Calculated properties

crystal & space group & case & method & remark & result & measured \\
\hline
tetragonal ZrGa$_2$Si & P4/mmm & - & PET-MAD-S 1.6 (machine-learned potential) & - & atomic volume 16.8 Å3/atom & - \\
monoclinic SrCaS$_4$ & P2/c & - & HSE06 & - & atomic volume 24.9 Å3/atom & - \\
LuInC3N6 & R3 & - & SCAN+rVV10 & doubtful: the cell isn't fully relaxed & electron effective mass 0.59 m_0 & - \\
trigonal Mn$_2$RuC$_6$As$_6$ & P$\bar{3}$1m & - & r2SCAN & - & lattice parameter a 7.430 Å; c-axis lattice parameter 6.903 Å; ρ 3.685 g cm⁻³; average nearest-neighbor distance 1.869 Å & - \\
tetragonal MgBeGe$_2$P$_4$ & I$\bar{4}$ & - & HSE06 & - & calculated electronic band gap 1.94 eV & - \\
tetragonal VGe$_2$ & I4/mmm & - & HSE06 & without LO-TO splitting & highest optical phonon frequency at Γ 258 1/cm & - \\
monoclinic MoP$_2$ & C2/m & - & AM05 & - & atomic volume 14.2 Å3/atom & - \\
trigonal PtSn$_2$S$_5$Se & P3m1 & - & rVV10 & - & ρ 5.492 g cm⁻³; average nearest-neighbor distance 2.580 Å; lattice parameter a 3.736 Å; c-axis lattice parameter 16.81 Å; mean Pt-site bond distance (CN = 6) 2.505 Å & - \\
tetragonal Ca$_2$LaInN & P4/mmm & - & HSE06 & - & elastic modulus C$_{33}$ 111.6 GPa; elastic modulus C$_{44}$ 48.85 GPa; polycrystalline Poisson's ratio ν (Hill average) 0.235; isotropic aggregate V$_P$ 4.802 km s⁻¹; v$_t$ (polycrystal) 2.828 km s⁻¹; elastic-constant Debye temperature T$_D$ 317.8 K & - \\
orthorhombic CdB$_2$O$_4$ & Cccm & - & SCAN+rVV10 & - & calculated minimum direct energy gap 3.696 eV & - \\
orthorhombic Ni$_2$PdO$_4$ & Cmmm & - & optB86b-vdW+SOC & not the ground state & electronic density of states near the Fermi level (within about 0.4 eV) 0.410 states/eV per atom; highest spin magnetic moment among all atomic sites 1.426 μ_B; magnitude of the largest atomic orbital magnetic moment 0.149 μ_B & - \\
monoclinic Zr$_2$SSe$_2$Te & Cm & -0.5% axial strain in the [010] direction & r2SCAN+D3(BJ) & - & d$_{max}$ from Zr to its first coordination shell 2.902 Å; avg. transverse strain ε$_T$ 0.086 % & - \\
tetragonal TaNb$_4$ & I4/mmm & - & mBEEF & - & atomic volume 17.5 Å3/atom & - \\
rhombohedral BaIrF$_6$ & R$\bar{3}$m & - & SevenNet-l3i5 (machine-learned potential) & - & atomic volume 15.5 Å3/atom & BaIrF6 (R-3): volume = 14.38 Å³/atom (293 K, diffraction) \\
rhombohedral Ca$_2$SeS & R$\bar{3}$m & - & r2SCAN & - & ε(0) 11.0 & - \\
rhombohedral MoV$_2$C$_2$ & R$\bar{3}$m & - & TPSS & - & calculated electronic band gap 0.00 eV & - \\